Computed values

VB₄ (Immm) | PBEsol | min. optical phonon freq. at Γ (imag. as negative) 419.2 1/cm
Co₂Ru₄Ni₆Cu₃ (C2/m), ε_[010] = -2.25%, uniaxial | PBEsol | atomic volume 11.3 Å^3/atom
HgCdSeTe (P-4m2) | PBEsol | GH 14.03 GPa | modulus of elasticity (Hill average) 38.24 GPa | elastic stiffness coefficient c11 70.22 GPa | elastic stiffness coefficient c12 29.49 GPa | elastic stiffness coefficient c13 40.61 GPa | elastic stiffness coefficient c33 55.20 GPa
CsLiInBi (R3m) | PBEsol | elastic stiffness coefficient c33 27.27 GPa | elastic stiffness coefficient c44 11.27 GPa | Voigt-Reuss-Hill Poisson ratio ν_VRH 0.251 | vL (polycrystal) 2.414 km s⁻¹ | polycrystalline shear wave velocity 1.391 km s⁻¹ | θD from the mean sound velocity 139.2 K
Au2Bi2O2SSe (P4mm) | revM11 | theoretical energy band gap 4.98 eV
GdCoGe₃ (Cmmm) | PBEsol | bulk modulus 109 GPa
PdSe (P6₃/mmc) | r2SCAN+rVV10 (remark: doubtful) | mean Fermi speed 4.624 10⁵ m/s
cubic HgTe (F4̄3m) | Stillinger-Weber (force field) | vL (polycrystal) 2.759 km s⁻¹ | polycrystalline shear wave velocity 1.336 km s⁻¹ | θD from the mean sound velocity 138.3 K; vs experiment: longitudinal speed of sound = 2.76 km/s (298 K), Debye temperature = 147.5 K (calorimetric, limit T to 0 K)
AlAu₃O₆ (P1̄) | LDA (remark: doubtful) | hole conductivity effective mass (directional harmonic mean) 1.975 m_0
LaAg₆Si₂ (P4/mmm) | PET-OMAD-S (machine-learned potential) | elastic stiffness coefficient c44 50.11 GPa | Voigt-Reuss-Hill Poisson ratio ν_VRH 0.350 | vL (polycrystal) 4.103 km s⁻¹ | polycrystalline shear wave velocity 1.973 km s⁻¹ | θD from the mean sound velocity 251.9 K
Mg₄ZnCdO₆ (C2) | PBEsol | hole conductivity effective mass (directional harmonic mean) 0.920 m_0
CuInW₂S₈ (C2/c) | HSE06 | theoretical direct band gap 1.192 eV
Ca₃Ag₂Sn₂Sb₄ (P3̄m1) | TM (remark: doubtful: it includes the strain energy of another functional's geometry) | ΔEf -0.50 eV atom⁻¹
MgPb₄SSe₄ (I4/m) | PET-OMAD-S (machine-learned potential) | bulk modulus 50 GPa
Zr₃W₂ (I4/mmm), ε_[001] = +1.6%, uniaxial | r²SCAN | average lateral strain -0.514 %
NaLiMgZrSe₄ (P2/m), ε_[100] = -0.5%, uniaxial | HSE06 | electron effective mass m* 0.48 m_0
LaScPtCoZn₄ (Amm2) | SOGGA | density of states within about 0.2 eV of the Fermi energy 0.597 states/eV per atom
C₅P₄ (R3c) | r2SCAN+D3(BJ) | ΔEf 1.15 eV atom⁻¹
LiCdBN₂ (I4̄m2) | LDA | min. optical phonon freq. at Γ (imag. as negative) 161.5 1/cm
CdCr₂VO₆ (R3), ε = +3% along [112̄0], all other strain components zero | HSEsol | highest spin magnetic moment among all atomic sites 2.639 μ_B
C₆H₁₄Cl₄CoN₂ (P2₁/c) | r2SCAN+D3(BJ) | atomic volume 10.4 Å^3/atom; vs experiment: volume = 10.79 Å³/atom (120 K, diffraction)
WSiO₄ (Pmm2), ordering with Pmm2 symmetry, 40% of pairs unlike | r²SCAN | ΔEf -2.31 eV atom⁻¹
VNi₇ (Fm3̄m) | PBEsol | ΔEf -0.08 eV atom⁻¹
CoNi₆Sb (P4/mmm), biaxially strained by +1% in the (110) plane | AM05 | magnetic moment 0.52 μB per atom